PET-OMat-S (machine-learned potential) predicts that Heusler TiRu2Ga [Fm-3m] has a bulk modulus of 206 GPa.

r²SCAN predicts that tetragonal Cu8Ru [No. 139] has a bulk modulus of 176 GPa.

GGA-PBEsol predicts that VF3 [Pm-3m] has a bulk modulus of 120 GPa.

PET-MAD-S 1.6 (machine-learned potential) predicts that trigonal Cd4Zn2Se5Te [No. 156] has a bulk modulus of 48 GPa.

PET-MAD-S 1.6 (machine-learned potential) predicts that monoclinic Cu4AgSn [No. 12] (remark: doubtful: it relaxed to a cell whose proportions differ from the given one's by over 8%) has a bulk modulus of 113 GPa.

GGA-PBEsol predicts that tetragonal ordered In0.2Ga0.8P0.2Sb0.8 [No. 82] has a bulk modulus of 54 GPa.

rVV10 predicts that tetragonal MnCoSe2 [No. 115] (remark: doubtful) has a bulk modulus of 33 GPa.

r²SCAN predicts that trigonal Sr3Al3Si2VO14 [No. 150] has a bulk modulus of 113 GPa.

MACE-MPA-0 (machine-learned potential) predicts that tetragonal La2CoNiC [No. 123] has a bulk modulus of 91 GPa.

EAM (force field) predicts that Ni2AgCu4 [Imm2] has a bulk modulus of 123 GPa.

r²SCAN predicts that rhombohedral chromium aluminum carbide [No. 160] has a bulk modulus of 204 GPa. When Cr2AlC (P63/mmc) is measured, the bulk modulus is 166 GPa (anvil cell compression).

GGA-PBEsol gives monoclinic Ru7Al3 [No. 12] a bulk modulus of 256 GPa.

SevenNet-l3i5 (machine-learned potential) predicts that Au2AgZn [P4/mmm] has a bulk modulus of 122 GPa.

PET-OMat-S (machine-learned potential) gives tetragonal Ti2TaSn [No. 131] (remark: doubtful: the cell is unstable against strain in DFT) a bulk modulus of 126 GPa.

GGA-PBEsol gives monoclinic lithium niobate [No. 12] a bulk modulus of 82 GPa. Experiment gives LiNbO3 (R3c) a bulk modulus of 112 GPa.

r²SCAN gives rhombohedral ordered HgSe0.5Te0.5 [No. 160] a bulk modulus of 44 GPa.

PET-OMat-S (machine-learned potential) predicts that monoclinic NaSr2Fe2N3 [No. 9] has a bulk modulus of 58 GPa.

r2SCAN+D3(BJ) gives 2H-niobium disulfide [No. 194] a bulk modulus of 53 GPa. In the lab, NbS2 (3-layer polytype, R3m) shows a bulk modulus of 57 GPa (powder X-ray diffraction in a diamond anvil cell to 14 GPa).

PET-OMat-S (machine-learned potential) predicts that hexagonal Y2NbCu6 [No. 191] has a bulk modulus of 91 GPa.

r²SCAN predicts that tetragonal SrTiNiAs2 [No. 119] has a bulk modulus of 71 GPa.

WC predicts that tetragonal Pd2AuIn [No. 123] has a bulk modulus of 165 GPa.

GGA-PBEsol gives tetragonal Pt3Ag5 [No. 123] a bulk modulus of 165 GPa.

PET-OMat-S (machine-learned potential) gives trigonal ordered Hg0.5Zn0.5Se0.875Te0.125 [No. 156] a bulk modulus of 45 GPa.

r²SCAN predicts that cubic RbKZnSe [No. 216] has a bulk modulus of 18 GPa.